DFT results

Experimentally, MgGeN2 (Pna21) has a band gap of 4.28 eV (film, optical transmittance). At the HSE06@PBE level, orthorhombic magnesium germanium nitride (#33) (uniaxial [010] strain of +3%) shows a calculated smallest valence-to-conduction band gap at the same k-point of 3.943 eV.

According to GGA-PBEsol, In₂TeS (#46) (+2.4% (001) biaxial strain) has a ΔE vs. the undeformed cell of 4.916 meV atom⁻¹ and an average in-plane stress (tensile positive) of 1.154 GPa.

At the TPSS level, Mo₃Sb₇ (molybdenum antimonide) (#229) shows a DOS near E_F (about ±0.4 eV) of 0.834 states/eV per atom.

At the PET-OMat-S (machine-learned potential) level, Ta₅VC₃N₃ (#44) shows a Voigt–Reuss–Hill shear modulus of 158.8 GPa, an E_Hill of 400.9 GPa, a Poisson's ratio (Voigt–Reuss–Hill average) of 0.263, a polycrystalline P-wave velocity of 6.324 km s⁻¹, a speed of sound (shear waves, polycrystal) of 3.588 km s⁻¹ and a θ_D^el of 524.7 K.

According to GFN1-xTB (tight binding), HfSi₃C₄ (#156) has a lowest Γ-point phonon frequency excluding acoustic modes (imaginary reported as negative) of 63.96 cm^-1.

At the GGA-PBEsol level, Ga₅AlN₄As₂ (#156) shows a mean atomic volume of 14.6 Å3/atom.

At the GGA-PBE level, Ga₅P₄As (#160) ([0001]–[1-100] shear strain: +4.5%) shows a ΔE vs. the undeformed cell of 5.724 meV atom⁻¹ and a σ_shear of 1.882 GPa.

At the GGA-PBEsol level, MgLuIn₃Tl₃ (#115) shows a DOS near E_F (about ±0.2 eV) of 0.510 states/eV per atom.

According to rSCAN, SrCu₂Ge₂ (#139) has a DOS near E_F (about ±0.2 eV) of 0.300 states/eV per atom.

According to GGA-PBEsol, HfVO₄ (#119) ((101)-layered antiferromagnetic order) has a magnetic moment per atom of 0.00 μB/atom.

According to GGA-PBE, Hf₂SiO (#166) has a calculated band gap of 0.00 eV.

At the GGA-PBE level, bcc Sn (Im-3m) (at 0.5 GPa) shows a DOS near E_F (about ±0.4 eV) of 0.594 states/eV per atom.

When GeTe (Fm-3m) is measured, the volume is 27.16 Å³/atom (diffraction). According to revPBE, rock-salt germanium telluride has a mean atomic volume of 27.5 Å3/atom.

According to GGA-PBE, Ba2CaMoO6 (Fm-3m) (-1.5% biaxial strain in the (001) plane) has a lowest Γ-point phonon frequency excluding acoustic modes (imaginary reported as negative) of -110.8 cm^-1, a mean high-frequency relative permittivity of 4.808, a long-wavelength index of refraction (isotropic average) of 2.193 and a signed birefringence (n_ε − n_ω) of -0.005.

According to r²SCAN, IrAl₃ (#166) (uniaxially strained by -2.4% along [1-100], zero transverse strain) has a calculated band gap of 0.00 eV.

In the lab, Ba2FeMoO6 (Fm-3m) shows an ordered moment of 4.1 μB (for Fe, give or take 0.1, at 10 K, by neutron diffraction, on a powder). According to GGA-PBEsol, cubic double perovskite barium iron molybdate (uniaxial [111] strain of -0.75%) has a DOS near E_F (about ±0.2 eV) of 0.190 states/eV per atom, a spin polarization ratio near the Fermi energy of -100 %, a largest atomic spin magnetic moment of 3.691 μ_B, a ΔE vs. the undeformed cell of 0.592 meV atom⁻¹ and a stress along the uniaxial loading direction (positive for tension) of -1.786 GPa.

At the SevenNet-0 (machine-learned potential) level, Ir₅Co₃Al₈ (#38) (+2% (100) biaxial strain) shows a ΔE vs. the undeformed cell of 4.910 meV atom⁻¹ and an average in-plane stress (tensile positive) of 3.252 GPa.

At the PET-MAD-S 1.6 (machine-learned potential) level, Cs₂CdPbBr₆ (#225) shows a polycrystalline P-wave velocity of 2.837 km s⁻¹, a speed of sound (shear waves, polycrystal) of 1.487 km s⁻¹ and a θ_D^el of 147.7 K.

According to r²SCAN, SnGe3 (P3m1) (+0.5% biaxial strain in the (11-20) plane) has a cell length a of 4.174 Å, a unit-cell parameter c of 6.917 Å, a density of 5.375 g/cm3, an avg. NN distance r_NN of 2.521 Å, a minimum first-shell distance around Ge of 2.479 Å and a maximum distance from Ge to its first-shell neighbors of 2.672 Å.

At the GGA-PBEsol level, GeSi₄C₅ (#8) (+4.5% (100) biaxial strain) shows a mean atomic volume of 11.4 Å3/atom.

According to PBE+U, Eu₂PtGa₁₀ (#139) has a magnetic moment per atom of 0.00 μB/atom.

According to GGA-PBE, SnGeSi₆ (#8) (Cm atomic arrangement with 50% mixed pairs) has a mean atomic volume of 22.6 Å3/atom.

According to optB88-vdW, Co3Pd (C2/m) (+1.5% biaxial strain in the (001) plane, other dimensions held) has a DOS near E_F (about ±0.2 eV) of 1.015 states/eV per atom, a spin polarization ratio near the Fermi energy of -73.35 % and a largest atomic spin magnetic moment of 1.722 μ_B.

According to PET-OMat-S (machine-learned potential), La₂O₂Se (lanthanum oxyselenide) (#164) (-3% (0001) biaxial strain) (remark: without LO-TO splitting) has a highest optical phonon frequency at Γ of 377 cm^-1.